DFT results

In the lab, Ge (P63/mmc) shows a highest zone-centre phonon of 299 cm⁻¹ (4-layer polytype, powder, Raman). At the vdW-DF3-opt2 level, hexagonal-diamond Ge [P6_3/mmc, #194] (remark: without LO-TO splitting) shows a highest zone-center phonon frequency of 287 cm⁻¹. At the DFT (PBEsol) level, In2GeS [R-3m] (remark: without LO-TO splitting) shows a highest zone-center phonon frequency of 164 cm⁻¹. According to PET-MAD-S 1.6 (machine-learned potential), FLaS2Sr [P4/nmm, #129] (remark: without LO-TO splitting) has a highest zone-center phonon frequency of 378 cm⁻¹. According to DFT (PBEsol), SrMg2P2 (strontium magnesium phosphide) [P-3m1, #164] (remark: without LO-TO splitting) has a highest zone-center phonon frequency of 312 cm⁻¹. According to GFN1-xTB (tight binding), Al3As6Ga2Sb [P3m1, #156] (remark: without LO-TO splitting) has a highest zone-center phonon frequency of 345 cm⁻¹. At the DFT (PBEsol) level, Be2P4SiSn [I-4, #82] ((001) plane strained biaxially by +2%) (remark: without LO-TO splitting) shows a highest zone-center phonon frequency of 597 cm⁻¹. According to DFT (PBEsol), B11 AgTi (+2.4% strain along [110], no Poisson relaxation) (remark: without LO-TO splitting) has a highest zone-center phonon frequency of 294 cm⁻¹. At the DFT-LDA level, PdCu2Ga [P4/mmm] (remark: doubtful: differences from other cells or methods may come from unequal k-meshes, smearings or other settings; without LO-TO splitting) shows a highest zone-center phonon frequency of 248 cm⁻¹. According to r2SCAN meta-GGA, Co2B (cobalt boride) [I4/mcm, #140] ((001) plane strained biaxially by +0.8%) (remark: without LO-TO splitting) has a highest zone-center phonon frequency of 517 cm⁻¹. According to r²SCAN+D3(BJ), Al2Mg2Se3Te2 [P-3m1, #164] (remark: without LO-TO splitting) has a highest zone-center phonon frequency of 472 cm⁻¹. According to r2SCAN meta-GGA, Ca6S5 [C2/m] (remark: without LO-TO splitting) has a highest zone-center phonon frequency of 267 cm⁻¹. At the HSE06 hybrid DFT level, NaBaNb2O6 (sodium barium niobium oxide) [P4/mmm, #123] (remark: without LO-TO splitting) shows a highest zone-center phonon frequency of 739 cm⁻¹. According to MACE-MPA-0+D3(BJ) (machine-learned potential), Ca2C3 (calcium carbide) [Pnnm, #58] (remark: without LO-TO splitting) has a highest zone-center phonon frequency of 1563 cm⁻¹. At the SevenNet-l3i5 (machine-learned potential) level, MgCo2In [Fm-3m] (remark: without LO-TO splitting) shows a highest zone-center phonon frequency of 233 cm⁻¹. At the HSE06 hybrid DFT level, V3Re5 [P4/mmm] (remark: without LO-TO splitting) shows a highest zone-center phonon frequency of 365 cm⁻¹. According to Stillinger-Weber (force field), Hg2Zn2STe2Se [Pm] (remark: without LO-TO splitting) has a highest zone-center phonon frequency of 397 cm⁻¹.